Computed values

PBEsol run on Cr4In in I4/m, No. 87 (remark: not the ground state; doubtful) finished: average volume per atom = 13 Å^3/atom
r2SCAN run on NaNbO3 in Pm-3m finished: heat of formation = -2.8 eV per atom [measured: NaNbO3 (Pbcm): formation enthalpy = -1315.9 kJ/mol (298 K)]
BEEF-vdW run on WPd4 in I4/m finished: density of electronic states g(E) within roughly 0.4 eV on either side of the Fermi level = 0.725 states/eV per atom
r2SCAN run on rocksalt strontium oxide finished: harmonic mean of the directional hole effective masses = 0.884 mₑ, G_H = 59.96 GPa, Hill Young's modulus E_H = 148.2 GPa, c11 = 185.1 GPa, c12 = 47.95 GPa, c44 = 54.83 GPa [measured: shear modulus = 60.7 GPa (240 K, Hill average of single-crystal elastic constants), Young's modulus = 142.3 GPa (300 K, Hill average of single-crystal elastic constants), C11 = 172.6 GPa (single crystal, 200 K), C12 = 47 GPa, C44 = 55.87 GPa (rock salt, 298 K)]
mBJ run on SnSeS in Pc, 2 + 2 superlattice finished: electron effective mass m* = 0.53 mₑ
r2SCAN run on GaLi2Rh in P2_1/m, No. 11 finished: average distance d_avg from Li to the 11 nearest atoms = 2.702 Å
PBEsol run on BiMnNi6 in R-3m, No. 166, 2 + 2 superlattice finished: average volume per atom = 12 Å^3/atom
AM05 run on CLu3Pb in Pm-3m, No. 221 finished: density of electronic states g(E) within roughly 0.4 eV on either side of the Fermi level = 0.413 states/eV per atom
PBEsol run on CoIr2NiSc4 in R-3m, No. 166, 1 + 1 superlattice finished: average volume per atom = 16 Å^3/atom
r2SCAN run on Ta2Zn3Pt3 in Pmc21, 2 + 2 superlattice finished: heat of formation = -0.3 eV per atom
r²SCAN+D3(BJ) run on niobium disulfide in P6_3/mmc, No. 194 finished: average volume per atom = 19 Å^3/atom
HSE06 run on AgAuTi2 in P2/m, No. 10, 4 + 4 superlattice finished: heat of formation = -0.2 eV per atom
HSE06 run on CaGeNi2Si in P4/nmm, No. 129 finished: calculated electronic band gap = 0.0 eV
HSE06 run on Mo3Sn2V3 in R32, No. 155, 1 + 1 superlattice (remark: doubtful: it includes the strain energy of another functional's geometry) finished: heat of formation = -0.1 eV per atom
MACE-MPA-0 (machine-learned potential) run on Ba2BrClH2O2 in P3m1, No. 156, 1 + 1 superlattice finished: Debye temperature from elastic constants = 186.1 K
PET-OMAD-S (machine-learned potential) run on Cd6LaY in P4/mmm, No. 123, 1 + 1 superlattice finished: heat of formation = -0.3 eV per atom
mBEEF run on PbZnSe2, sheet, two layers, parallel, Se over a hollow (remark: doubtful) finished: work function Φ = 2.7 eV
LDA run on AlGaN2 in P3m1, 2 + 2 superlattice finished: harmonic mean of the directional hole effective masses = 0.657 mₑ
HISS run on AsGd2O8V in Pmma, No. 51, 2 + 2 superlattice finished: largest on-site spin moment = 6.940 μ_B
PET-OMat-S (machine-learned potential) run on AuCuGa2La in P4/nmm, No. 129 finished: average volume per atom = 20 Å^3/atom
r2SCAN run on TaMoC2 in P-6m2, 4 + 4 superlattice finished: calculated electronic band gap = 0.0 eV
SCAN run on Ag2Al2La in I4/mmm, No. 139 finished: density of electronic states g(E) within roughly 0.4 eV on either side of the Fermi level = 0.594 states/eV per atom
revTPSS run on NiAs-type IrSn in P63/mmc finished: average volume per atom = 19 Å^3/atom [measured: volume = 19.05 Å³/atom (diffraction)]
HSE06 run on LaYAl2O6 in P4/mmm, 2 + 2 superlattice finished: calculated electronic band gap = 4.6 eV
PBEsol+DMFT run on In2RhY in Cmcm, No. 63 finished: largest long-lived d-shell local moment in the paramagnetic state = 0.000 μ_B, largest equal-time local magnetic moment of any d shell = 1.147 μ_B, quasiparticle mass renormalisation = 1.024
LDA run on VB in Pnma (remark: doubtful: it includes the strain energy of another functional's geometry) finished: heat of formation = -0.9 eV per atom [measured: VB (Cmcm): formation enthalpy = -138.49 kJ/mol (298 K)]
PBEsol run on CoGa2Sc4Zn in R-3m, No. 166 finished: lattice parameter a = 4.612 Å, c-axis length = 22.46 Å, density ρ = 5.341 g/cm3, ⟨d_NN⟩ = 2.760 Å, average distance d_avg from Ga to the 14 nearest atoms = 3.007 Å
HSE06@PBE run on CdBr2, sheet, two layers, turned 180°, Br over Cd finished: calculated electronic band gap = 4.2 eV
PBEsol+DMFT run on NbTe4V in P-3m1, No. 164, 2 + 2 superlattice finished: largest long-lived d-shell local moment in the paramagnetic state = 1.090 μ_B, largest equal-time local magnetic moment of any d shell = 2.178 μ_B, quasiparticle mass renormalisation = 1.691
PBEsol+DMFT run on Fe8HfTiZn2 in P-4m2, No. 115, 1 + 1 superlattice finished: largest long-lived d-shell local moment in the paramagnetic state = 0.976 μ_B, largest equal-time local magnetic moment of any d shell = 1.979 μ_B, quasiparticle mass renormalisation = 2.368
LDA run on NbSe2H in R3m finished: harmonic mean of the directional hole effective masses = 1.341 mₑ
r2SCAN run on InNb2O8Sc in P2_1, No. 4, 2 + 2 superlattice finished: heat of formation = -2.9 eV per atom